Computed values

PbSnSSe(11-20) slab in No. 156, film thickness 4.1 Å / GGA-PBEsol / ionization energy 4.88 eV
PtTe<sub>2</sub> (platinum ditelluride) in No. 164, (10-10) facet, film thickness 3.5 Å / GGA-PBE / ionization energy 4.84 eV
Ta<sub>2</sub>O<sub>5</sub> (tantalum(V) oxide) in No. 59, (010) facet, film thickness 19.7 Å / PBE0@PBE / ionization energy 7.23 eV
NaN<sub>3</sub> (sodium azide) in No. 12, (100) facet, film thickness 17.7 Å / HSE06@PBE / ionization energy 6.28 eV
cubic indium monophosphide(110) slab in No. 216, film thickness 16.8 Å / GGA-PBE / ionization energy 5.17 eV; vs observed: ionisation energy = 5.69 eV ((110) face, photothreshold)
In2GaSbAs2 in P3m1, (11-20) surface, 8.8 Å film / HSEsol / ionization energy 5.26 eV
BAs in P63/mmc, sheet, 3 layers / GGA-PBE / ionization energy 4.83 eV
ScH<sub>2</sub>Cl(11-20) slab in No. 191, film thickness 7.1 Å / r²SCAN / ionization energy 5.63 eV
ScAlN<sub>2</sub>(110) slab in No. 123, film thickness 10.7 Å / LDA / ionization energy 3.87 eV
In<sub>2</sub>AlAs<sub>2</sub>Sb(100) slab in No. 44, film thickness 8.7 Å / LDA / ionization energy 4.99 eV
zinc-blende GaP in F-43m, (110) surface, 21.1 Å film / r²SCAN / ionization energy 5.57 eV; vs observed: ionisation energy = 5.95 eV ((110) face)
Pt<sub>2</sub>SSe<sub>3</sub> in No. 8, nanosheet, 2-layer-thick film / r2SCAN+D3(BJ) (remark: doubtful) / ionization energy 5.69 eV
CuInTe2 in P-4m2, sheet, 5 layers / HSE / ionization energy 4.78 eV
BiSbTe<sub>3</sub> in No. 10, nanosheet, 2-layer-thick film / PBE+D3(BJ) / ionization energy 4.80 eV
Ca2Zn2S3Se in P3m1, (11-20) surface, 6.3 Å film / GGA-PBE / ionization energy 5.21 eV
1T-hafnium(IV) selenide in No. 164, nanosheet, 3-layer-thick film / LDA / ionization energy 5.66 eV
Hg<sub>4</sub>ZnTe<sub>5</sub>(100) slab in No. 44, film thickness 4.5 Å / LDA / ionization energy 5.19 eV
Al<sub>3</sub>As<sub>2</sub>Sb(100) slab in No. 44, film thickness 8.3 Å / GGA-PBEsol / ionization energy 5.22 eV
InGaSe<sub>2</sub> in No. 160, nanosheet, 1L / r²SCAN (remark: doubtful) / ionization energy 6.36 eV
InAlN<sub>2</sub>, (11-20) slab, thickness ≈ 8 Å, indices referred to the ordered cell, Sc substituted for the outermost In / HSE / ionization energy 4.94 eV
TiSiC2 in P3m1, (11-20) surface, 6.5 Å film / HSEsol / ionization energy 4.72 eV
ferroelectric lithium metatantalate(11-20) slab, film thickness 7.7 Å / GGA-PBEsol / ionization energy 7.04 eV
MgCdZn<sub>2</sub>S<sub>4</sub>(11-20) slab in No. 160, film thickness 7.8 Å / vdW-DF-cx / ionization energy 6.03 eV
Ga<sub>4</sub>SeS<sub>3</sub> in No. 8, nanosheet, 3-layer-thick film / PBE+D3(BJ) (remark: doubtful) / ionization energy 5.86 eV
InGaPAs in P3m1, (11-20) surface, 8.1 Å film / HSEsol / ionization energy 5.72 eV
PbBr<sub>2</sub> (lead dibromide) in No. 62, nanosheet, 3-layer-thick film / LDA / ionization energy 7.05 eV
GeBi<sub>2</sub>Se<sub>2</sub>Te<sub>2</sub> in No. 160, nanosheet, 1L / LDA (remark: doubtful) / ionization energy 4.67 eV
MgZnO<sub>2</sub>(110) slab in No. 123, film thickness 4.3 Å / GGA-PBE / ionization energy 4.65 eV
AlBAs<sub>2</sub>(11-20) slab in No. 160, film thickness 9.1 Å / LDA / ionization energy 5.09 eV
GaAlP<sub>2</sub>(100) slab in No. 31, film thickness 7.7 Å / HSE06@PBE / ionization energy 6.16 eV
3R-MoS2 in R3m, sheet, 2 layers / LDA (remark: doubtful) / ionization energy 5.69 eV; vs observed: MoS2 (2H monolayer, P63/mmc): ionisation energy = 6.02 eV (monolayer, UPS)
Pb5S4Se in C2/m, (100) surface, 18.5 Å film / GGA-PBE / ionization energy 4.57 eV